rock-salt RbH (space group Fm-3m); DFT-PBEsol; a 5.926 Å; density 2.760 g/cm3; average nearest-neighbor distance 2.963 Å; smallest interatomic separation 2.963 Å; vs measured: a = 6.037 Å (X-ray diffraction), density = 2.6 g/cm³ (rock salt, direct determination)